Formula & Space group & Theory & Remark & Result & lab value \\
\hline
BaAg2Se2 & P63/mmc & r2SCAN+rVV10 & - & density 6.48 g/cm³; energy above competing phases 43 meV/atom; cohesive energy 3.80 eV/atom & - \\
trigonal SnAlCaH & P3m1 & r2SCAN+rVV10 & - & density 3.80 g/cm³; energy above competing phases 14 meV/atom; cohesive energy 3.40 eV/atom & - \\
rhombohedral CdLi$_2$Se$_2$ & R3m & DD-r2SCANH with spin-orbit coupling & - & excess of the least direct gap over the band gap by DD-r2SCANH 0.00 eV & - \\
rhombohedral AgSe & R$\bar{3}$m & HSE06 & - & calculated band gap 0.00 eV & - \\
LiNiZnSi & F-43m & r2SCAN & - & net moment 0.00 μB per atom & - \\
double perovskite WCa$_3$O$_6$ & - & r2SCAN & without LO-TO splitting & top optical phonon 812 cm⁻¹ & highest zone-centre phonon = 811 cm⁻¹ (powder, Raman) \\
KLi6BiO6 & R-3m & a calculation of effective masses (r2SCAN on HSE06's structure, without spin-orbit coupling) & - & mean hole mass 1.63 mₑ; density-of-states mass of the electrons 0.55 mₑ; electron mass in the lightest direction 0.54 mₑ; electron mass in the heaviest direction 0.64 mₑ; electrons' distance to the next band at their edge 4.34 eV; density-of-states mass of the holes 5.53 mₑ & - \\
rhombohedral AuCsF$_6$ & R$\bar{3}$ & HSE06 with spin-orbit coupling & - & calculated band gap 4.42 eV & - \\